1. Lu₂Ni₃Si₅ (#72), +2% strain along [010], no Poisson relaxation: DFT-PBE DOS within ~0.4 eV of EF 0.284 states/eV per atom, strain energy Es 3.895 meV per atom, axial stress under uniaxial loading (tensile positive) 4.100 GPa
2. PtPdSi (P42/mmc): DFT-r2SCAN DOS within ~0.4 eV of EF 0.356 states/eV per atom
3. Co₅Pd (#38), +3% isotropic strain within the (001) plane: AM05 DOS within ~0.4 eV of EF 1.047 states/eV per atom, spin polarisation of the electronic states near the Fermi level -64.85 %, maximum site-projected spin moment 1.742 μB
4. TiHf₂NbO₈ (#35), [001]–[100] shear strain: +1.5%: vdW-DF2 (remark: doubtful) DOS within ~0.4 eV of EF 0.320 states/eV per atom, spin polarisation of the electronic states near the Fermi level 56.60 %
5. Ti₃VO₈ (#8), +1% isotropic strain within the (001) plane: DFT (LDA) DOS within ~0.4 eV of EF 0.241 states/eV per atom, spin polarisation of the electronic states near the Fermi level 77.62 %, maximum site-projected spin moment 0.866 μB
6. Ti₇CN₆ (#166), uniaxially strained by -1.2% along [0001]: DFT-PBE DOS within ~0.4 eV of EF 0.399 states/eV per atom, strain energy Es 1.833 meV per atom, axial stress under uniaxial loading (tensile positive) -4.966 GPa
7. TaNb₃Se₈ (#12), pressurized to 5 GPa: DFT-PBEsol DOS within ~0.4 eV of EF 0.664 states/eV per atom
8. NbMoS₄ (#51), pressurized to 2 GPa: GFN1-xTB (tight binding) DOS within ~0.4 eV of EF 0.570 states/eV per atom
9. Ti8Si5Ge3 (P2/m), +1% uniaxial strain along [001]: DFT-r2SCAN DOS within ~0.4 eV of EF 0.509 states/eV per atom
10. WRu₃O₈ (#65): DFT-PBE DOS within ~0.4 eV of EF 0.505 states/eV per atom
11. SrZn2 (Imma), on the lattice of LaZn2: DFT-PBEsol DOS within ~0.4 eV of EF 0.580 states/eV per atom
12. simple cubic Sb, relaxed from P21/m: DFT-PBEsol (remark: doubtful) DOS within ~0.4 eV of EF 0.558 states/eV per atom, relative total energy (Pm3̄m phase taken as zero) -12.33 meV per atom
13. Pt₂HgTe₃ (#164), -1% isotropic strain within the (0001) plane: DFT (LDA) DOS within ~0.4 eV of EF 0.232 states/eV per atom
14. Ga₃Al₃N₄P₂ (#8), under biaxial strain of -3.6% in the (001) plane, other dimensions fixed: rev-vdW-DF2 DOS within ~0.4 eV of EF 0.037 states/eV per atom
15. CuSO₄ (#31): DFT-PBEsol DOS within ~0.4 eV of EF 0.321 states/eV per atom, spin polarisation of the electronic states near the Fermi level -18.31 %, maximum site-projected spin moment 0.390 μB [experiment: CuSO4 (Pnma): ordered moment 1 μB (for Cu, roughly, by neutron diffraction)]
16. orthorhombic MnNiGe, uniaxially strained by +1.2% along [010]: optB88-vdW DOS within ~0.4 eV of EF 0.538 states/eV per atom, spin polarisation of the electronic states near the Fermi level -36.84 %, maximum site-projected spin moment 2.974 μB